DFT results

compound  space group  case  measured  functional  result
Cs$_3$MnCu$_2$F$_9$  P4/mmm, No. 123  -  -  PBE+U  maximum local spin moment 4.600 μ_B
Ta2Mo3C5  P-6m2  -  -  revTPSS  near-Fermi-level density of states (DOS, window half-width ≈ 0.2 eV) 0.420 states/eV per atom
InScGaAlS$_6$  R3, No. 146  -  -  SevenNet-0 (machine-learned potential)  Voigt–Reuss–Hill shear modulus 25.40 GPa; aggregate Young's modulus Y (VRH) 68.69 GPa; elastic tensor component C$_{11}$ 120.4 GPa; elastic tensor component C$_{12}$ 67.75 GPa; elastic tensor component C$_{13}$ 52.39 GPa; elastic tensor component C$_{33}$ 114.0 GPa
TiSnSe4  P3m1  P3m1 order with 50% unlike pairs  -  DFT-HSE06  theoretical band-gap energy 0.00 eV
Ta$_2$Nb$_2$ZrMoN$_6$  P-6, No. 174  -  -  DFT (LDA)  cell volume per atom 11.2 Å^3/atom
CsBiO2  P4mm  -  -  DFT (LDA)  E$_{form}$ -1.42 eV/atom
W2C  Pbcn  -  -  LDA (VWN)  near-Fermi-level density of states (DOS, window half-width ≈ 0.4 eV) 0.488 states/eV per atom
Sn$_3$SSe$_2$  P-3m1, No. 164  at 3 GPa  -  vdW-DF-C09  minimum optical phonon frequency ω$_{min}$ at the Γ point (imaginary modes negative) 71.10 1/cm
BePS$_3$  -  freestanding sheet  -  DFT-PBEsol  EA 3.99 eV
LuFe$_6$Ge$_3$Si$_3$  P-6m2, No. 187  -  -  DFT-PBEsol  magnetic moment per atom 0.51 μ_B/atom
hexagonal Mg$_2$Ni  -  -1.2% biaxial strain in the (10-10) plane  unstrained Mg2Ni (Mg2Ni type, P6222): density = 3.46 g/cm³; unstrained Mg2Ni (P6222): c = 13.3 Å  DFT-PBEsol  lattice parameter c 12.90 Å; D$_{calc}$ 3.633 g/cc; avg. NN distance r$_{NN}$ 2.601 Å; shortest Ni–neighbor distance in the first coordination shell 2.541 Å; longest Ni bond length in the first coordination shell 2.662 Å; strain perpendicular to the (10-10) plane 0.768 %
ordered Ge$_{0.5}$Si$_{0.5}$O$_2$  Imm2, No. 44  at 7.5 GPa  -  DFT-r2SCAN  longest Ge bond length in the first coordination shell 1.741 Å; relative volume change -17.07 %
aktashite (Cu$_6$Hg$_3$As$_4$S$_{12}$)  -  +3% uniaxial strain along [0001]  unstrained Cu6Hg3As4S12 (R3): volume = 20.31 Å³/atom (diffraction)  DFT-PBEsol  cell volume per atom 20.1 Å^3/atom
HfO$_2$  P4$_2$/nmc, No. 137  +1.5% uniaxial strain along [001]  unstrained HfO2 (P21/c): band gap = 5.9 eV  DFT-r2SCAN  theoretical band-gap energy 4.87 eV
Hf$_2$ZrTaSi$_4$  Pmm2, No. 25  -  -  DFT-PBEsol  near-Fermi-level density of states (DOS, window half-width ≈ 0.2 eV) 0.450 states/eV per atom
SiO$_2$  I4/mmm, No. 139  -  SiO2 (P3221): volume = 12.54 Å³/atom (diffraction)  rigid-ion Morse (force field)  cell volume per atom 17.7 Å^3/atom
W2Ta3  Fmmm  -3% uniaxial strain along [100], other dimensions held  -  PET-OMAD-S (machine-learned potential)  E(ε) − E(0) 15.39 meV atom⁻¹; tension-positive uniaxial stress -10.19 GPa
antifluorite Mg$_2$Sn  -  -  volume = 25.73 Å³/atom (diffraction)  DFT-r2SCAN  cell volume per atom 25.7 Å^3/atom
Rb2CuAsCl6  P-3m1  -  -  DFT-PBE  electron effective mass 0.59 m_e
Al$_5$InN$_6$  C2/m, No. 12  -  -  DFT-PBEsol  D$_{calc}$ 5.099 g/cc; avg. NN distance r$_{NN}$ 2.002 Å; a 5.107 Å; lattice parameter b 8.856 Å; lattice parameter c 5.099 Å; β angle of the conventional unit cell 109.5 deg
WS$_3$  Pm-3m, No. 221  -  -  DFT-PBEsol  near-Fermi-level density of states (DOS, window half-width ≈ 0.2 eV) 0.622 states/eV per atom; avg. Fermi velocity v$_F$ 5.418 10⁵ m/s; Voigt–Reuss–Hill shear modulus 44.14 GPa; aggregate Young's modulus Y (VRH) 116.0 GPa; elastic tensor component C$_{11}$ 238.0 GPa; elastic tensor component C$_{12}$ 37.24 GPa
TaRe  Cmmm, No. 65  +0.5% uniaxial strain along [010]  -  PET-OMat-S (machine-learned potential)  minimum optical phonon frequency ω$_{min}$ at the Γ point (imaginary modes negative) 133.5 1/cm
ordered Al$_{0.5}$In$_{0.5}$N  P4/mmm, No. 123  -  Al0.5In0.5N (alloy, wurtzite, P63mc): optical gap = 2.56 eV (film, sputtered on sapphire, degenerate n-type 10^20-10^21 cm-3, Burstein-Moss shifted)  DFT-HSE06  theoretical smallest valence-to-conduction band gap at the same k-point 3.216 eV
ZrReSe$_3$Te  P3m1, No. 156  at 6 GPa  -  r²SCAN+D3(BJ)  near-Fermi-level density of states (DOS, window half-width ≈ 0.2 eV) 0.621 states/eV per atom
WMoS2Se2  Cm  +1.2% uniaxial strain along [001]  -  PET-OMAD-S+D3(BJ) (machine-learned potential)  cell volume per atom 17.7 Å^3/atom
AgAl$_3$  P4/mmm, No. 123  -1% biaxial strain in the (001) plane  -  DFT-PBE  cell volume per atom 16.5 Å^3/atom
TaNbCN  P-6m2, No. 187  +2% biaxial strain in the (0001) plane  -  DFT-PBEsol  near-Fermi-level density of states (DOS, window half-width ≈ 0.2 eV) 0.514 states/eV per atom; E(ε) − E(0) 18.67 meV atom⁻¹; mean in-plane stress (negative in compression) 13.58 GPa
Y2Sc2AlInP6  P2/m  -  -  MACE-MPA-0 (machine-learned potential)  Voigt–Reuss–Hill shear modulus 34.87 GPa; aggregate Young's modulus Y (VRH) 92.48 GPa; ν$_H$ 0.326; longitudinal sound velocity v$_l$ (polycrystalline) 5.781 km s⁻¹; polycrystalline shear wave velocity 2.937 km s⁻¹; Debye temperature (elastic) 358.8 K
Hf$_2$Ta$_3$NbC$_6$  Pm, No. 6  -  -  DFT-r2SCAN  cell volume per atom 11.5 Å^3/atom
YSc$_2$Ga$_3$N$_6$  P3m1, No. 156  -  -  DFT (LDA)  directionally averaged hole effective mass (harmonic mean) 0.635 m_e
NaBr  Fm-3m, No. 225  on the lattice of AgBr  unstrained NaBr (Fm-3m): Young's modulus = 29 GPa, C11 = 39.7 GPa (300 K), C44 = 10 GPa; unstrained NaBr (NaCl type, Fm-3m): C12 = 9.86 GPa (single crystal, 4.2 K); unstrained NaBr (cubic, Fm-3m): Poisson's ratio = 0.26 (polycrystal, 293 K); unstrained NaBr (rock salt, Fm-3m): shear modulus = 11.57 GPa (295 K, Hill average of single-crystal constants, ultrasonic pulse)  MACE-MPA-0 (machine-learned potential)  Voigt–Reuss–Hill shear modulus 15.18 GPa; aggregate Young's modulus Y (VRH) 38.96 GPa; elastic tensor component C$_{11}$ 62.85 GPa; elastic tensor component C$_{12}$ 13.45 GPa; elastic tensor component C$_{44}$ 10.84 GPa; ν$_H$ 0.283
ordered KCl$_{0.8}$I$_{0.2}$  R-3m, No. 166  at 4 GPa  -  DFT-PBEsol  cell volume per atom 27.9 Å^3/atom